Simulation summary

We ran GGA-PBEsol on trigonal In₃P₂Sb (No. 156) (-2% (0001) biaxial strain) and found that its computed band gap is 0.00 eV. When rhombohedral Sn₂PbSi (No. 160) (ε_[0001] = +1%, uniaxial) is calculated with r2SCAN meta-GGA, the computed band gap is 0.00 eV. When rhombohedral Ga₂NP (No. 166) (in the unit cell of Al₂NP) is calculated with DFT-LDA, the computed band gap is 0.00 eV. We ran GGA-PBEsol on CoAg (P63/mmc) and found that its computed band gap is 0.00 eV. We ran GW (G0W0 from PBE) on orthorhombic InS (No. 58) (+3.6% (100) biaxial strain) and found that its computed band gap is 1.72 eV. When unstrained InS (Pnnm) is measured, the band gap is 1.9 eV (single crystal, 300 K, optical measurements). When alpha-CaF₂ (+1% (001) biaxial strain) is calculated with GGA-PBE, the computed band gap is 7.00 eV. As measured, unstrained CaF2 (Fm-3m) has an optical gap of 11.11 eV (single crystal, synchrotron normal-incidence reflectance). We ran GGA-PBE on monoclinic MgSnO₃ (No. 12) (in the unit cell of CdSnO₃) and found that its computed band gap is 1.25 eV. When MgSnO3 (phase not stated) is measured, the optical gap is 3.38 eV (film, direct allowed, spray-deposited from 1:1 Mg:Sn solution, annealed at 500 C, Tauc plot). We ran r²SCANh on trigonal ordered Ga₀.₅Al₀.₅N (No. 156) and found that its computed band gap is 3.81 eV. We ran GGA-PBEsol on monoclinic CoNi₂Pd (No. 10) and found that its computed band gap is 0.00 eV. We ran GGA-PBEsol on orthorhombic NbRuO₄ (No. 65) (+1% (010) biaxial strain) and found that its computed band gap is 0.00 eV. We ran HSE06 hybrid DFT on monoclinic WNb₂VO₈ (No. 6) and found that its computed band gap is 0.00 eV. When cubic MnN₂O₆ (No. 205) (ε_[111] = +2%, uniaxial) is calculated with GGA-PBEsol, the computed band gap is 1.25 eV. We ran GW (G0W0 from PBEsol) on tetragonal Ca₂AlTaO₆ (No. 87) (ε_[100] = -3%, uniaxial) and found that its computed band gap is 6.01 eV. When tetragonal TiTaNbCo₉ (No. 99) (+1.6% (001) biaxial strain) is calculated with GGA-PBE, the computed band gap is 0.00 eV. When orthorhombic TiSnS₄ (No. 74) (ε_[001] = +1%, uniaxial) is calculated with DFT-LDA, the computed band gap is 0.00 eV. We ran HSE06@PBE on trigonal Li₂SnN₂ (No. 164) and found that its computed band gap is 3.11 eV. We ran r2SCAN meta-GGA on cubic Ti₃InC (No. 221) (in the unit cell of Sc₃InC) and found that its computed band gap is 0.00 eV. We ran GGA-PBE on SrLaGaO4 (I4mm) (+1.5% biaxial strain in the (110) plane, other dimensions held) and found that its computed band gap is 3.37 eV. We ran HSE06 hybrid DFT on rhombohedral ordered In₀.₄Ga₀.₂Al₀.₄P (No. 160) (ε_[11̄00] = +2.4%, uniaxial) and found that its computed band gap is 1.82 eV. We ran GGA-PBEsol on rhombohedral PbCd₃S₄ (No. 160) and found that its computed band gap is 1.18 eV. When tetragonal LaYAl₂O₆ (No. 123) (+1.5% (001) biaxial strain) is calculated with PW91, the computed band gap is 2.90 eV. When cubic GaRu₃C (No. 221) is calculated with optB86b-vdW, the computed band gap is 0.00 eV. When gamma-CuBr is calculated with GW (G0W0 from PBE), the computed band gap is 1.18 eV. Measurements on it find a band gap of 2.94 eV (298 K). When tetragonal ordered PbZr₀.₅Ti₀.₅O₃ (No. 99) is calculated with PBEsol0 (remark: doubtful: the step to a band edge, which was taken from another method's bands, may not hold here), the computed band gap is 4.08 eV. When hexagonal alpha-Al₂S₃ is calculated with r2SCAN meta-GGA, the computed band gap is 3.57 eV. Measurements on it find a band gap of 4.1 eV. When RuNiGe4 (R-3m) (+2% biaxial strain in the (11-20) plane) is calculated with GGA-PBEsol, the computed band gap is 0.00 eV. We ran PBE+D3(BJ) on trigonal W₃ReS₄Se₄ (No. 156) and found that its computed band gap is 0.00 eV. When WMoSe3Te (P3m1) (-0.75% uniaxial strain along [11-20]) is calculated with GW (G0W0 from PBE) (remark: doubtful), the computed band gap is 1.01 eV. When rhombohedral Ti₃Ta₂Nb₂N₇ (No. 160) (6 GPa) is calculated with rSCAN, the computed band gap is 0.00 eV. We ran SCAN on monoclinic ordered Hf₀.₅Ti₀.₅O₂ (No. 11) (+2.4% (010) biaxial strain) and found that its computed band gap is 3.67 eV. Experiment gives Hf0.5Ti0.5O2 (orthorhombic, Pbcn) an optical gap of 3.42 eV (film, as deposited, indirect allowed transition, XPS Hf:Ti 0.48:0.52, optical absorption). We ran AM05 on monoclinic ordered Cs₀.₅Rb₀.₅Br₄ (No. 7) (in the unit cell of CsRbI₈) and found that its computed band gap is 2.06 eV. We ran HSEsol on tetragonal YHF₂ (No. 123) and found that its computed band gap is 5.43 eV.